Simulation summary

## ZrPtP (P-6m2)
r²SCAN results
energy of formation: -1.2 eV/atom

## Li2Ga2O(BO3)2 (C2/c)
HSE06 results
energy of formation: -2.3 eV/atom

## La2RuVO6 (P21/c)
r2SCAN+U results
energy of formation: -2.9 eV/atom

## EuO(OH) (R-3m)
PBE results
energy of formation: -2.2 eV/atom

## LaFeB (P4/nmm)
r2SCAN+rVV10 results
energy of formation: -0.2 eV/atom

## ScNiAs (P63/mmc)
r²SCAN results
energy of formation: -1.1 eV/atom

## MnO (P3)
r2SCAN+U results
energy of formation: -1.9 eV/atom
expt.: MnO (manganosite, Fm-3m): formation enthalpy -92 kcal/mol (298 K)

## Zr4Ru7As6 (Im-3m)
PBE results
energy of formation: -0.7 eV/atom

## LiMgP (P4/nmm)
LAK results
energy of formation: -0.9 eV/atom

## beta-NaAlO2
r2SCANh results
energy of formation: -2.8 eV/atom
expt.: formation enthalpy -1135.1 kJ/mol (298 K)

## Sc4Hf6Ni9 (P-1)
r²SCAN results
energy of formation: -0.4 eV/atom

## FeSbOF6 (C2)
r2SCAN+U results
energy of formation: -2.3 eV/atom

## CoPd3Sn4 (Pm)
r²SCAN results
energy of formation: -0.3 eV/atom

## MnB4O7 (Cmcm)
r²SCAN results
energy of formation: -2.5 eV/atom

## CoPO4 (I-4)
r2SCAN+U results
energy of formation: -1.9 eV/atom

## MgCN2 (I-4m2)
r²SCAN results
energy of formation: -0.6 eV/atom
expt.: MgCN2 (R-3m): formation enthalpy -60.3 kcal/mol, or -0.654 eV/atom (298 K)

## ThNiP2 (P4/nmm)
r²SCAN results
energy of formation: -1.1 eV/atom

## SnSbSe3 (R3m)
r2SCAN+rVV10 results
energy of formation: -0.3 eV/atom

## LaCoRuAs2 (Cccm)
r²SCAN results
energy of formation: -0.8 eV/atom

## NiAsS (P213)
r²SCAN results
energy of formation: -0.4 eV/atom

## FeH2F5 (C2/c)
r²SCAN results
energy of formation: -2.1 eV/atom

## Li2MnS3 (C2/m)
r²SCAN results
energy of formation: -1.1 eV/atom

## NaMn2O4 (C2/c)
r²SCAN results
energy of formation: -2.0 eV/atom

## HgTiO3 (R-3c)
r²SCAN results
energy of formation: -2.1 eV/atom

## Lu2CuTiO6 (P21/c)
r2SCAN+U results
energy of formation: -3.1 eV/atom

## CaCdI4 (Cm)
r2SCAN+rVV10 results
energy of formation: -1.2 eV/atom

## lanarkite-type Pb2MoO5
r2SCAN+U results
energy of formation: -1.7 eV/atom
expt.: formation enthalpy -1274 kJ/mol (298.15 K, solution calorimetry)

## Mo3AlSi5 (I4mm), no spin
r²SCAN results
energy of formation: -0.4 eV/atom

## GaTaO4 (I41md)
r2SCAN+rVV10 results
energy of formation: -2.7 eV/atom

## Na2CrCl4 (P21/c)
r2SCAN+U+rVV10 results
energy of formation: -1.8 eV/atom

## HSBr (P21)
r2SCAN+D4 results
energy of formation: -0.1 eV/atom

## TmPd6Sb (Fm-3m)
r²SCAN results
energy of formation: -0.7 eV/atom